First-principles data

r2SCAN run on Y₄CuZn₂Al (R3̄m, #166) finished: atomic volume = 22.4 Å^3/atom
r2SCAN run on Mg₅Au₂Sn₂ (Cmce, #64) finished: atomic volume = 21.9 Å^3/atom
r2SCAN run on Pd₂CuAl (P4/mmm, #123) finished: atomic volume = 13.6 Å^3/atom
r2SCAN run on Y₅Ni₂Al (I4/mcm, #140) finished: atomic volume = 24.2 Å^3/atom
r2SCAN run on Sr₄Zn₃ (R3̄m, #166) finished: atomic volume = 33.7 Å^3/atom
r²SCAN+rVV10 run on AgTe₃I (Pmna, #53) finished: atomic volume = 34.1 Å^3/atom; vs expt.: volume = 33.55 Å³/atom (diffraction)
r²SCAN+rVV10 run on ordered K₀.₅Na₀.₅Cl (R3̄m, #166) finished: atomic volume = 25.7 Å^3/atom
r2SCAN run on La6RhIr2Pt (R3) finished: atomic volume = 30.4 Å^3/atom
r2SCAN run on Tm5Ge3C (P63/mcm) finished: atomic volume = 21.2 Å^3/atom
r2SCAN run on ScTaRuIr (F4̄3m, #216) finished: atomic volume = 16.1 Å^3/atom
r2SCAN run on As₂P (P1, #1) finished: atomic volume = 23.2 Å^3/atom
r2SCAN run on PrOF (R3̄m, #166) finished: atomic volume = 15.4 Å^3/atom
r2SCAN run on Mg₂Ir₃Ge₂ (R3̄m, #166) finished: atomic volume = 15.8 Å^3/atom
r²SCAN+rVV10 run on NaNp2Cl8 (P-1) finished: atomic volume = 27.8 Å^3/atom
r2SCAN run on TiCrRhAl (F4̄3m, #216) finished: atomic volume = 14.0 Å^3/atom
r2SCAN run on Ca4In3Sn (P4/mmm) finished: atomic volume = 28.3 Å^3/atom